Calculated properties

[PBEsol] rhombohedral W5Mo3 (R32, rhombohedral): resistivity at 300 K = 16.7 μΩ cm
[PBEsol] gamma-TiAl (P4/mmm): resistivity at 300 K = 19.7 μΩ cm [experimental value: TiAl (phase not stated): resistivity 48.5 μΩ cm (fused sample)]
[PBEsol] trigonal AuAg2In (P3m1, trigonal): resistivity at 300 K = 6.3 μΩ cm
[r2SCAN] β-LiAl, +1% uniaxial strain along [110] (remark: doubtful: the k-mesh, or the interpolation on it, may be too coarse): resistivity at 300 K = 38.1 μΩ cm [experimental value: unstrained LiAl (Fd-3m): resistivity 27 μΩ cm (295 K)]